In4Se3S (space group P3m1), +1.2% equibiaxial strain in (0001) | PBE0@PBE | theoretical VBM–CBM gap 1.3 eV
WMoS2Se2 (space group P-6m2), +0.5% uniaxial deformation along [1-100] | GLLB-SC | theoretical VBM–CBM gap 0.7 eV [observed: WMoS2Se2 (alloy, P63/mmc): optical gap = 1.74 eV (nanostructure, UV-Vis absorbance)]
HfZr3S8 (space group P4/mmm), pressurized to 5 GPa | PBEsol | atomic volume 19 A^3/atom
Nb3WPt4Si4 (space group Pm) | vdW-DF | density of states within about 0.4 eV of the Fermi energy 0.565 states/eV per atom
Ba2SeS (space group P4/mmm), +3.6% equibiaxial strain in (001) | rev-vdW-DF2 | energy relative to the unstrained structure 24.93 meV atom⁻¹ | mean in-plane stress (negative in compression) 3.008 GPa
Sc2InAlO6 (space group R3), -2% equibiaxial strain in (0001) | LDA | theoretical VBM–CBM gap 4.1 eV
CoNi2Si6 (space group Immm) | LDA | d_max from Co to its first coordination shell 2.293 Å
B1 CaO, pressurized to 3 GPa | r2SCAN | unit-cell edge length a 4.770 Å | crystal density 3.431 g/cm^3 | mean NN distance 2.385 Å | shortest O–neighbor distance in the first coordination shell 2.385 Å | d_max from O to its first coordination shell 2.385 Å | volume change -2.400 % [observed: CaO (cF8, Fm-3m) at ambient pressure: a = 4.8 Å; CaO (lime, cubic, Fm-3m) at ambient pressure: density = 3.3 g/cm³]
HT-clinoenstatite MgSiO3 | optB88-vdW | atomic volume 11 A^3/atom [observed: MgSiO3 (Pbca): volume = 10.43 Å³/atom (diffraction)]
HfSiO4 (space group F-43m), -2.4% uniaxial deformation along [111] | PBEsol (remark: without LO-TO splitting) | highest-frequency Γ mode without LO–TO splitting 1082 1/cm [observed: unstrained HfSiO4 (I41/amd): highest zone-centre phonon = 1018 cm⁻¹ (Raman spectroscopy)]
Cs2VPbCl6 (space group Fm-3m) | PET-OMat-S (machine-learned potential) | atomic volume 31 A^3/atom
BiLaO3 (space group Pmm2) | PBE+D3(BJ) | formation energy from the elements -2.3 eV per atom
Ge3C (space group Cm) | PET-MAD-S 1.6 (machine-learned potential) | atomic volume 17 A^3/atom
wurtzite ZnS (space group P63mc), started as wurtzite | PBEsol | relative energy E_rel (reference: P63mc structure) 1.22 meV atom⁻¹
Sr2ZrRuO6 (space group P4/mmm) | LDA | net magnetic moment μ 0.1 μB/atom
InAl2P3 (space group I-4m2), constrained to the InAl2As3 lattice | GW (G0W0@PBE) | theoretical VBM–CBM gap 2.3 eV
SrSc2TiO6 (space group R32) | r2SCAN | electron band mass 1.20 m_e
Nb5TiN6 (space group P-3m1) | SevenNet-l3i5 (machine-learned potential) | atomic volume 11 A^3/atom
ZrV2SSe5 (space group P3m1) | PBE+D3(BJ) | crystal density 5.667 g/cm^3 | mean NN distance 2.525 Å | unit-cell edge length a 3.473 Å | unit cell dimension c 17.40 Å | V-site bond length averaged over the 6 nearest neighbours 2.507 Å
BaPbPI (space group Pmm2) | r2SCAN | formation energy from the elements -0.8 eV per atom
tetragonal GeO2, pressurized to 4 GPa | LDA | atomic volume 9 A^3/atom [observed: GeO2 (P42/mnm) at ambient pressure: volume = 9.26 Å³/atom (diffraction)]
Cu2TaNbO6 (space group R3) | PBE | electron band mass 0.64 m_e
TiO2 (space group P3221), +1.6% uniaxial strain along [1-100] | GW (G0W0@PBE) | theoretical VBM–CBM gap 5.6 eV [observed: unstrained TiO2 (phase not stated): band gap = 3.2 eV]
ScAgC2 (space group P4/nmm), pressurized to 2 GPa | PBE | atomic volume 13 A^3/atom